DFT results

1. SiGe7 (P-43m): B3LYP (remark: doubtful: it includes the strain energy of another functional's geometry) mixing energy relative to Ge and Si in the Fd-3m structure 9.291 meV/atom
2. rhombohedral ordered GaAs0.5Sb0.5 (R3m, No. 160): r2SCAN (remark: doubtful) density of states within about 0.2 eV of the Fermi energy 0.016 states/eV per atom
3. monoclinic ordered Na0.5Li0.5BO2 (Pc, No. 7): SevenNet-l3i5 (machine-learned potential) isotropic shear modulus μ (Hill approximation) 23.05 GPa, polycrystalline Young's modulus (Hill) 56.98 GPa, highest zone-center phonon frequency of the computed cell 1441 cm-1, Poisson's ratio (Hill) 0.236, polycrystalline longitudinal sound velocity 5.593 km/s, shear sound speed (polycrystalline) 3.288 km/s
4. rhombohedral thallium bismuth telluride (10-10) surface (R-3m, No. 166), 5.3 Å thick film: HSE03 theoretical smallest direct gap 0.298 eV
5. trigonal Si2CGe (11-20) surface (P3m1, No. 156), 5.2 Å thick film: optB88-vdW theoretical bandgap energy 0.00 eV
6. monoclinic Ga2InAlSc2N6 (C2, No. 5): SevenNet-l3i5 (machine-learned potential) bulk modulus K 182 GPa
7. PtAuSn2 (P-3m1): PBEsol theoretical bandgap energy 0.00 eV
8. body-centered cubic niobium (110) surface, 14.0 Å thick film: PBEsol (remark: doubtful: it includes the strain energy of another functional's geometry) E_surf 2.29 J m⁻² [experiment: Nb (Im-3m): mean surface energy = 2.1 J/m² (high temperature, printed temperature unit doubtful)]
9. monoclinic ordered In0.2Ga0.6Al0.2As (010) surface (Cm, No. 8), 4.1 Å thick film: PBE E_surf 0.45 J m⁻²
10. trigonal Co-Ni-Cu compound Co3Ni4Cu (P3m1, No. 156), palladium atom occupying a nickel lattice site (site 4 of 4), 25% Pd substitution: r2SCAN density of states within about 0.4 eV of the Fermi energy 0.969 states/eV per atom, spin polarization P close to the Fermi level -70.00 %, total magnetic moment per cell 7.947 μB, maximum site-projected spin moment 2.000 μB
11. orthorhombic Bi2Na2SO3 (Imm2, No. 44): MACE-MPA-0 (machine-learned potential) (remark: doubtful: the cell and its end members may not have kept one structure) mixing energy relative to NaBiS2 and NaBiO2 in the I41/amd structure 58.52 meV/atom
12. monoclinic hafnium titanium tin sulfide Hf2TiSnS8 (Cm, No. 8), 2D slab, 1-layer: vdW-DF-cx EA 5.81 eV
13. spinel zinc gallate (Fd-3m, No. 227), nitrogen atom occupying an oxygen lattice site, 6.25% N substitution: PBE+D3(BJ) total magnetic moment per cell 1 μB, maximum site-projected spin moment 0.215 μB
14. TaW2MoSe8 (Pmm2), neutral W-on-Se antisite (site 1 of 4), 24-atom cell: r2SCAN+rVV10 density of states within about 0.4 eV of the Fermi energy 0.066 states/eV per atom
15. L12 FePd3 (111) surface, 4.4 Å thick film: PBEsol E_surf 1.74 J m⁻²
16. monoclinic magnesium zinc oxide Mg5Zn2O7 (100) surface (C2/m, No. 12), 9.4 Å thick film: PBE+D3 EA 2.54 eV
17. AgReO4 (I41/a), (001) surface, 11.3 Å film: r2SCAN E_surf 0.28 J m⁻²
18. trigonal scandium indium aluminum oxide ScInAl2O6 (P-3m1, No. 164), chlorine atom occupying an oxygen lattice site (site 2 of 3), sublattice concentration 1/24: MACE-MPA-0 (machine-learned potential) substitutional energy 4.21 eV
19. MgCNi3 (R-3m), B substituting for C, 1 in 7: PBE a-axis length 5.409 angstrom, unit cell dimension c 6.632 angstrom, average distance from the dopant site to its 6 nearest neighbors 1.957 angstrom, relative change in mean atomic volume 0.601 %
20. orthorhombic Sb2Se3 (Pnma), sheet, 1 layer: optB88-vdW E_vac − E_VBM 5.41 eV [experiment: Sb2Se3 (orthorhombic, Pbnm setting, Pnma): ionisation energy = 5.13 eV ((100) face, XPS valence band edge and secondary electron cut-off)]
21. La2AgCuSe4 (Pma2): PBEsol mh* (harmonic average over directions) 0.760 mₑ
22. orthorhombic nickel germanide: PBE V/N 13.7 A^3/atom [experiment: volume = 13.40 Å³/atom (diffraction)]
23. cubic ordered Cd0.5Zn0.5Ga2O4 (F-43m, No. 216): MACE-MPA-0 (machine-learned potential) V/N 11.4 A^3/atom
24. monoclinic AlGa2P2As (010) surface (Cm, No. 8), 3.9 Å thick film: PBE0@PBE theoretical bandgap energy 3.31 eV